According to LDA, lithium aluminum bromide (Cmmm) has a theoretical electronic band gap of 2.28 eV. At the RPBE level, SnZrSrBaO₆ (F-43m) (+2.4% equibiaxial strain in (001), other strain components zero) shows a theoretical electronic band gap of 3.70 eV. At the PBE0@PBE level, rock-salt silver(I) chloride (Fm-3m) shows a theoretical electronic band gap of 3.11 eV. As measured, it has a band gap of 3.0 eV. According to GW (G₀W₀@PBE), MoSTe (R3m) has a theoretical electronic band gap of 0.57 eV. At the rev-vdW-DF2 level, PbBeSSe (P63mc) shows a theoretical electronic band gap of 0.25 eV. At the r2SCAN level, Al2NP (P3m1) (+2% biaxial strain in the (0001) plane, other dimensions held) (remark: doubtful: the gap is so narrow that the bands may be crossed or inverted) shows a theoretical electronic band gap of 0.04 eV. At the PBEsol level, ZrMoMn2Ru4 (R-3m) shows a theoretical electronic band gap of 0.00 eV. According to GW (G₀W₀@PBE), Al₂GaN₃ (P3m1) has a theoretical electronic band gap of 4.20 eV. As measured, Al2GaN3 (alloy, P63mc) has a band gap of 4.87 eV (film, optical transmittance and reflectance). At the HSE06 level, BST50 (Cm) (under biaxial strain of +3% in the (001) plane) shows a theoretical electronic band gap of 3.90 eV. Measurements on BaSrTi2O6 (alloy, Pm-3m) find a band gap of 3.46 eV (film, optical absorption edge). At the PBE level, Ta6CN2 (P312) (-1.2% uniaxial strain along [0001]) shows a theoretical electronic band gap of 0.00 eV. According to PBE0@PBE, zirconium orthosilicate (Pmma) has a theoretical electronic band gap of 6.67 eV. In the lab, ZrSiO4 (amorphous) shows a band gap of 6.0 eV. According to revPBE, double perovskite MoZnBa₂O₆ has a theoretical electronic band gap of 2.31 eV. At the HSEsol level, gallium(III) oxide (R-3) shows a theoretical electronic band gap of 4.44 eV. In the lab, Ga2O3 (C2/m) shows a band gap of 4.9 eV (bulk). At the PBE level, cadmium metasilicate (C2/m) (under 6 GPa pressure) shows a theoretical electronic band gap of 1.61 eV. Measurements on CdSiO3 (P21/c) at ambient pressure find a band gap of 5.1 eV (powder, 10 K, synchrotron UV-VUV luminescence excitation edge). According to PBE0, pre-perovskite PbTiO3 (I4/m) (+2.25% biaxial strain in the (001) plane) has a theoretical electronic band gap of 4.23 eV. According to PBE, Al₂GaInSe₆ (Cm) (under biaxial strain of +2.4% in the (001) plane) has a theoretical electronic band gap of 1.29 eV. According to HSE06@PBE, AlLu₄LiSe₈ (F-43m) (+2.4% equibiaxial strain in (110), other strain components zero) has a theoretical electronic band gap of 1.41 eV. According to GW (G₀W₀@PBEsol), Al₄PAs₃ (Amm2) (under biaxial strain of +2.25% in the (001) plane) has a theoretical electronic band gap of 1.74 eV. According to HSE06@PBE, NaKH₂Te₂ (Pm) (under uniaxial strain of +3.6% in the [010] direction) has a theoretical electronic band gap of 2.85 eV. According to HSE06@PBE, LuYO₃ (P3m1) has a theoretical electronic band gap of 6.17 eV. At the PBE level, FeMgPbH₆ (F-43m) (under 16 GPa pressure) shows a theoretical electronic band gap of 0.16 eV. According to optB88-vdW+U, HgO (F-43m) has a theoretical electronic band gap of 0.00 eV. Measurements on HgO (montroydite, Pnma) find a band gap of 1.9 eV. At the GW (G₀W₀@PBE) level, 2H-SiGe shows a theoretical electronic band gap of 0.85 eV. Experiment gives Si0.5Ge0.5 (alloy, amorphous) an optical gap of 1.45 eV (film, hydrogenated a-Si,Ge:H, about 50 at.% Ge, glow discharge, Tauc plot). At the r2SCAN level, Al₂Y₂GeSi (C2/m) shows a theoretical electronic band gap of 0.00 eV. At the PBE+D3(BJ) level, Pb2CO2 (I-4m2) shows a theoretical electronic band gap of 0.00 eV. According to PBE, 4H-zinc sulphide (under biaxial strain of +1.6% in the (0001) plane) has a theoretical electronic band gap of 1.90 eV. Experiment gives unstrained ZnS (4H, P63mc) a band gap of 3.85 eV. At the HSE06@PBE level, Li₄PH (I4₁/a) shows a theoretical electronic band gap of 1.85 eV. According to GW (G₀W₀@PBE), Mg3PAs (Pmm2) (+1.5% biaxial strain in the (010) plane) has a theoretical electronic band gap of 1.98 eV. At the PBE+D3(BJ) level, SiGe₅N₈ (Pm) (under biaxial strain of -1% in the (010) plane) shows a theoretical electronic band gap of 2.68 eV. According to PBE, Ni₆FeMn (P4/mmm) (under biaxial strain of -1.2% in the (110) plane) has a theoretical electronic band gap of 0.00 eV. At the PBEsol level, Ga₂PSb (P3m1) (under 3 GPa pressure) shows a theoretical electronic band gap of 0.00 eV. At the PW91 level, fcc ruthenium metal shows a theoretical electronic band gap of 0.00 eV. In experiments on Ru (hexagonal, P63/mmc), the band gap is 0 eV (a metal, no gap).